* Rh5Co [P-3m1], -0.5% biaxial strain in the (0001) plane: r2SCAN (remark: doubtful) orbital moment of the most magnetic element 0.102 Bohr magnetons, elastic strain energy 1.217 meV/atom, average of the two in-plane principal stresses (tension taken as positive) -2.942 GPa
* lanthanum arsenate (LaAsO4) [No. 141], biaxially strained by -1% in the (001) plane: HSE06 calculated band gap 6.09 eV
* tritin tetroxide (Sn3O4) [No. 14]: r2SCAN+rVV10 lattice parameter a 8.145 Å, unit cell dimension b 4.843 Å, lattice parameter c 5.750 Å, ρ 6.173 g/cm³, average nearest-neighbour interatomic distance 2.065 Å, β (conventional cell) 94.88 degrees
* Co1 Nb1 Ru3 Ta3 [No. 38], +1.5% shear deformation between [100] and [001]: MS-PBEl (remark: doubtful: the average over energy may be far from the value at the Fermi level itself, and can even change the other way) mean density of states in a window of roughly ±0.2 eV centred on EF 0.838 states/eV per atom
* Al1 Cl6 Cs2 Tl1 [No. 225]: PET-OMAD-S+D3(BJ) (machine-learned potential) formation enthalpy -1.79 eV per atom
* Nd1 Pd2 Sn2 [No. 139]: HLE17 (remark: doubtful: the run may have ended in a false, metastable or unconverged electronic or spin state) magnetization M 0.85 μ_B/atom
* Ag12 Au1 Ga3 [No. 42]: PET-MAD-S 1.6 (machine-learned potential) formation enthalpy 0.00 eV per atom
* Ga1 Ti3 [No. 139], biaxially strained by +1% in the (001) plane: r2SCAN lattice parameter a 3.938 Å, lattice parameter c 8.472 Å, ρ 5.392 g/cm³, average nearest-neighbour interatomic distance 2.785 Å, shortest center-to-vertex distance in the Ti coordination polyhedron 2.785 Å, distance from Ti to its farthest first-shell neighbor 2.892 Å
* Ag1 Cu4 Dy1 [No. 216]: r2SCAN magnetization M 0.82 μ_B/atom; vs experiment: saturation moment per atom 1.47 μB (AuBe5 type, polycrystal, 4.2 K, extrapolated to infinite field, Faraday magnetization)
* Ag1 B2 Li1 S4 [No. 82], +1.12% shear deformation between [110] and [001]: r2SCAN calculated band gap 2.35 eV
* potassium hexabromostannate (K2SnBr6) [No. 87]: HSE06 calculated Eg (direct) 2.889 eV, median optical transition energy 9.023 eV
* Heusler TiCo2Al [No. 225]: PBEsol formation enthalpy -0.64 eV per atom; vs experiment: formation enthalpy -220 kJ/mol, or -0.57 eV/atom (powder, 298 K, high-temperature direct synthesis calorimetry)